Simulation summary

[a Pourbaix diagram (r2SCAN, with tabulated energies of ions and oxides)] B₂C₂Sr (space group P4/mbm), pH: 0: driving force to decompose in water at pH 0 and 0.3 V = 2.82 eV per atom, share of its atoms other than O and H that dissolve or leave as gas at pH 0 and 0.3 V = 100 %, volume of the solids with oxygen that it turns into at pH 0 and 0.3 V, over its own = 0.0